Simulation summary

AgBrCaSe (R3̄m, no. 166) was studied in r²SCAN, where its r2SCAN gap without SOC equals 2.11 eV. F₅Fr₂Tl (P4/mmm, no. 123) was studied in r²SCAN, where its r2SCAN gap without SOC equals 3.82 eV. Within r²SCAN, CoSb2-type IrN₂ is found to have a r2SCAN gap without SOC of 0.50 eV. Nb₂O₉Ra₃Zn (P3̄m1, no. 164) was studied in r²SCAN, where its r2SCAN gap without SOC equals 3.36 eV. Within r²SCAN, Cu₃S₄Ta (Pmn2₁, no. 31) is found to have a r2SCAN gap without SOC of 1.09 eV. When Cu3S4Ta (P-43m) is measured, the band gap is 2.83 eV (powder, optical spectroscopy). Hf₂O₅Se₂Y₂ (I4/mmm, no. 139) was studied in r²SCAN, where its r2SCAN gap without SOC equals 2.60 eV. K₂O₂Sn (P2₁2₁2₁, no. 19) was studied in r²SCAN, where its r2SCAN gap without SOC equals 2.67 eV. O₃PSTl₃ (P6₃, no. 173) was studied in r²SCAN, where its r2SCAN gap without SOC equals 2.72 eV. Within r²SCAN, O₆OsRa₂ (Fm3̄m, no. 225) is found to have a r2SCAN gap without SOC of 1.46 eV. AuO(OH) (P-1) was studied in r²SCAN, where its r2SCAN gap without SOC equals 1.07 eV. BiClTe (P6₃mc, no. 186) was studied in r²SCAN, where its r2SCAN gap without SOC equals 1.54 eV. As measured, it has a band gap of 0.7 eV (polar hexagonal layered, optical spectroscopy). Within r²SCAN, AcBa₂NaSe₄ (P2/m, no. 10) is found to have a r2SCAN gap without SOC of 1.86 eV. Within r²SCAN, P₃SbSe₉ (Cc, no. 9) is found to have a r2SCAN gap without SOC of 1.37 eV. Ga₂K₃O₁₂P₃ (Pna2₁, no. 33) was studied in r²SCAN, where its r2SCAN gap without SOC equals 4.60 eV. Within r²SCAN, AlF₆InSr (P312, no. 149) is found to have a r2SCAN gap without SOC of 4.33 eV. Within r²SCAN, C₁₇H₁₆N₄ (Pc, no. 7) is found to have a r2SCAN gap without SOC of 1.33 eV. Within r²SCAN, ClO₆Sb₃Te (Cm, no. 8) is found to have a r2SCAN gap without SOC of 3.14 eV. Within r²SCAN, BaH₄S₃ (Pmc2₁, no. 26) is found to have a r2SCAN gap without SOC of 4.19 eV. RbF (Pm-3m) was studied in r²SCAN, where its r2SCAN gap without SOC equals 7.27 eV. As measured, RbF (NaCl structure, Fm-3m) has a band gap of 10.3 eV. Within r²SCAN, Bi₂Po₂S (R3̄m, no. 166) is found to have a r2SCAN gap without SOC of 0.23 eV. Within r²SCAN, CaAg2O4 (Pbcm) is found to have a r2SCAN gap without SOC of 1.03 eV. Within r²SCAN, C₃H₄N₄Na₂O₇ (C2/c, no. 15) is found to have a r2SCAN gap without SOC of 2.10 eV. F₁₂Sb₂Sr (P1̄, no. 2) was studied in r²SCAN, where its r2SCAN gap without SOC equals 5.77 eV. Within r²SCAN, C20H13ClO2S (P-1) is found to have a r2SCAN gap without SOC of 2.72 eV. C₂₁H₄₄LiN₃Si₂ (P1, no. 1) was studied in r²SCAN, where its r2SCAN gap without SOC equals 3.98 eV. Within r²SCAN, K4ZnAs2 (R-3m) is found to have a r2SCAN gap without SOC of 1.18 eV. Within r²SCAN, C₁₄H₁₉NO₃ (P2₁, no. 4) is found to have a r2SCAN gap without SOC of 4.78 eV. Within r²SCAN, Li₂Mg[B₆O₇(OH)₆]₂·2H₂O (P1̄, no. 2) is found to have a r2SCAN gap without SOC of 6.72 eV. Within r²SCAN, C₁₄H₃₂CaN₁₀O₁₆ (P1̄, no. 2) is found to have a r2SCAN gap without SOC of 1.96 eV. AgHfInS₄ (Imma, no. 74) was studied in r²SCAN, where its r2SCAN gap without SOC equals 1.00 eV. Within r²SCAN, AlAs₃Cl₄S₅ (P2₁/m, no. 11) is found to have a r2SCAN gap without SOC of 2.45 eV. Within r²SCAN, Bi₃Cl₁₀Te₂ (P1̄, no. 2) is found to have a r2SCAN gap without SOC of 1.37 eV.